DFT results

Task: estimate the MACE-MPA-0 (machine-learned potential) result for the lutetium yttrium gallium nitride Lu3Y2GaN6 [P-6m2].
Answer: shear modulus (Hill average) 46.35 GPa, Young's modulus (Hill average) 123.3 GPa, elastic constant C11 155.8 GPa, elastic constant C12 119.0 GPa, elastic constant C13 71.10 GPa and elastic constant C33 257.9 GPa

Task: estimate the GW (G0W0 from PBE) result for gamma-CuI [F-43m].
Answer: calculated band gap 2.15 eV
Experiment gives CuI (F-43m) a band gap of 3.0 eV (approximate).

Task: estimate the PBEsol result for CsK2AsO4 [I-42m] (at 10 GPa) (remark: without LO-TO splitting).
Answer: highest zone-center phonon 816 cm⁻¹

Task: estimate the vdW-DF3-opt2 result for YPb2 [Cmcm].
Answer: volume 28.0 Å³ per atom
In the lab, it shows a volume of 27.77 Å³/atom (diffraction).

Task: estimate the r2SCAN result for intermetallic Ag4Au2In [Cm].
Answer: mean distance from Ag to its 12 nearest neighbours 2.934 Å and mean distance from Au to its 12 nearest neighbours 2.940 Å

Q: What does rev-vdW-DF2 give for BaB2HfO6 [R-3] (remark: doubtful: it includes the strain energy of another functional's geometry)?
A: The formation energy is -3.18 eV per atom.

Q: What does PBEsol give for the scandium indium gallium nitride Sc3In3GaN7 [R3m] (+1% equibiaxial strain in (0001), other strain components zero) (remark: doubtful)?
A: The static dielectric constant is 64.6.

Q: What does r2SCAN give for La6Al2O [Fm-3m] (+0.75% uniaxial strain along [110]) (remark: without LO-TO splitting)?
A: The highest zone-center phonon is 275 cm⁻¹.

Q: What does HSE06 give for LuIn2Al [P4/mmm]?
A: The elastic constant C33 is 107.2 GPa, the elastic constant C44 is 33.03 GPa, the Poisson's ratio (Hill average) is 0.267, the longitudinal speed of sound in a polycrystal is 3.709 km/s, the transverse speed of sound in a polycrystal is 2.091 km/s and the elastic Debye temperature is 246.5 K.

Q: What does r2SCAN give for BeCd5S4Se2 [Cm]?
A: The calculated smallest direct gap is 1.587 eV.

Task: estimate the r2SCAN result for Sb3AlNAs3 [Cm] (remark: doubtful: it relaxed to a cell whose proportions differ from the given one's by over 8%; without LO-TO splitting).
Answer: highest zone-center phonon 687 cm⁻¹

Task: estimate the HSE06 result for the scandium palladium arsenide ScPdAs [F-43m] (same cell size and shape as ScPdSb).
Answer: calculated smallest direct gap 0.249 eV

Q: What does PBEsol give for In6AlAs6Sb [R3m] (at 2 GPa) (remark: without LO-TO splitting)?
A: The highest zone-center phonon is 355 cm⁻¹.

Task: estimate the rMS-RPBEl result for NbCu2 [I4/mmm].
Answer: density of states within about 0.2 eV of the Fermi level 0.769 states/eV per atom

Q: What does PBEsol give for intermetallic Ag4LaY [F-43m] (remark: without LO-TO splitting)?
A: The highest zone-center phonon is 199 cm⁻¹.

Q: What does HSE12s give for ordered ZnS0.8Te0.2 [P3m1] ([1-100] axis strained uniaxially by -2%)?
A: The volume is 21.5 Å³ per atom.

Q: What does r2SCAN give for BaAuGe2 [R-3m]?
A: The resistivity from phonons at 300 K (in the basal plane) is 29.39 μΩ cm, the resistivity from phonons at 300 K (along c) is 38.93 μΩ cm, the electron-phonon coupling constant λ is 0.468 and the electrons' mean free path at 300 K is 7.421 nm.

Q: What does HSE06 give for intermetallic NbV5 [Cmmm]?
A: The formation energy is 0.04 eV per atom.

Q: What does r2SCAN give for intermetallic Ba4ZnBi5 [C2/m] (remark: doubtful: the cell and its end members may not have kept one structure)?
A: The energy of mixing from Ba2Zn3 and Ba2Bi3 in the Immm structure is -34.46 meV/atom.

Q: What does r2SCAN give for the sodium selenide NaSe [Cmce] (remark: doubtful: it relaxed to a cell whose proportions differ from the given one's by over 8%)?
A: The volume is 24.7 Å³ per atom.

Task: estimate the PET-OMat-S (machine-learned potential) result for Ag2CaSiSSe3 [Cm] (remark: without LO-TO splitting).
Answer: highest zone-center phonon 460 cm⁻¹

Task: estimate the WC result for tetragonal PtS ([100] axis strained uniaxially by -1%).
Answer: volume 18.3 Å³ per atom
In experiments on unstrained PtS (P42/mmc), the volume is 18.36 Å³/atom (diffraction).

Task: estimate the SevenNet-l3i5 (machine-learned potential) result for intermetallic YCuGa5 [P4/mmm].
Answer: bulk modulus 75 GPa

Task: estimate the r2SCAN+rVV10 result for the titanium zirconium platinum selenide TiZrPtSe6 [P312].
Answer: lowest optical phonon at the zone centre (negative if imaginary) -38.58 cm⁻¹

Q: What does HSE06 give for intermetallic Ba5In [P4/mmm] (-2.4% biaxial strain parallel to (100)) (remark: without LO-TO splitting)?
A: The highest zone-center phonon is 84 cm⁻¹.

Q: What does HLE17 give for the zinc lead phosphide ZnPbP2 [P-4m2] (same cell size and shape as ZnSnP2) (remark: doubtful: the gap is so narrow that the bands may be crossed or inverted)?
A: The calculated band gap is 0.11 eV.

Q: What does HSE06 give for Ga2AlSbAs2 [Cm]?
A: The calculated band gap is 1.37 eV.

Task: estimate the Stillinger-Weber (force field) result for Hg2ZnSeTe2 [Imm2] (at 4.5 GPa) (remark: without LO-TO splitting).
Answer: highest zone-center phonon 315 cm⁻¹

Task: estimate the SevenNet-l3i5+D3(BJ) (machine-learned potential) result for Mg2CdHgTe4 [P3m1] (-1% biaxial strain in the (0001) plane).
Answer: volume 33.7 Å³ per atom

Q: What does SevenNet-l3i5 (machine-learned potential) give for intermetallic MgYPdCu [F-43m]?
A: The bulk modulus is 77 GPa.

Task: estimate the r2SCAN result for magnesite (MgCO3) [R-3c] (under 10 GPa).
Answer: volume 8.6 Å³ per atom
In the lab, MgCO3 (R-3c) at ambient pressure shows a volume of 9.31 Å³/atom (297 K, diffraction).

Q: What does HSE06 give for LiRhF4 [Cmmm] (+2.4% uniaxial strain along [010], other dimensions held) (remark: without LO-TO splitting)?
A: The highest zone-center phonon is 578 cm⁻¹.